According to PBEsol+SOC, FeCuGa₂ (space group P4/mmm, No. 123) (-2.4% uniaxial strain along [001]) has a density of states within about 0.2 eV of the Fermi level of 0.565 states/eV per atom, a largest spin moment on one atom of 1.442 μB and a largest orbital moment on one atom, in size of 0.065 μB. At the DFT (PBEsol) level, Rb₃SF (space group Pm3̄m, No. 221) shows a volume of 29 Å³ per atom. According to r2SCAN-L, PtPdGe2Si2 (space group R-3m) has a density of states within about 0.2 eV of the Fermi level of 0.353 states/eV per atom. At the HSE06 hybrid DFT level, BeSc2SiN4 (space group I-42m) shows a bulk modulus of 169 GPa. According to HSE06 hybrid DFT, La7YO12 (space group Pm) has a computed band gap of 3.8 eV. According to rVV10, As₂TeSeBr₂ (space group Cm, No. 8) has a computed band gap of 0.0 eV. According to HSE06 hybrid DFT, Ta₄V₃CrFe₄ (space group P2/m, No. 10) has a computed band gap of 0.0 eV. According to DFT-LDA, Sc₄CPb₂ (space group I4/mmm, No. 139) has a volume of 20 Å³ per atom. According to DFT (PBEsol), Nb₃P₂ (space group P4/mbm, No. 127) has a volume of 15 Å³ per atom. According to DFT (PBEsol), Ba₂CuInO₃S (space group P4/nmm, No. 129) (+1.5% shear strain between [110] and [001]) has a median energy of the optical transitions of 5.873 eV and a shear stress of 0.663 GPa. At the r2SCAN meta-GGA level, HfSn2TiS8 (space group C2/m) shows a formation energy of -1.0 eV per atom. According to DFT (PBEsol), Cr5Fe (space group Cmmm) has a formation energy of 0.1 eV per atom. At the HSE06+D3 level, montroydite (HgO) (space group Pnma) (-0.8% biaxial strain in the (010) plane) shows a volume of 17 Å³ per atom. In the lab, unstrained HgO (Pnma) shows a volume of 16.07 Å³/atom (diffraction). At the sX-LDA level, RbVCl6 (space group C2/m) (remark: doubtful) shows an electron effective mass of 2.15 electron masses. According to r2SCAN meta-GGA, SrPd₂AsP₃ (space group Imm2, No. 44) (+1.6% biaxial strain in the (010) plane) has a density of states within about 0.2 eV of the Fermi level of 0.205 states/eV per atom, an energy relative to the unstrained cell of 5.526 meV/atom and a mean in-plane stress, positive in tension of 2.531 GPa. According to r2SCAN meta-GGA, Sn₂Pb₂GeSTe₄ (space group Imm2, No. 44) (-1% biaxial strain in the (001) plane) (remark: doubtful) has an electron effective mass of 0.17 electron masses.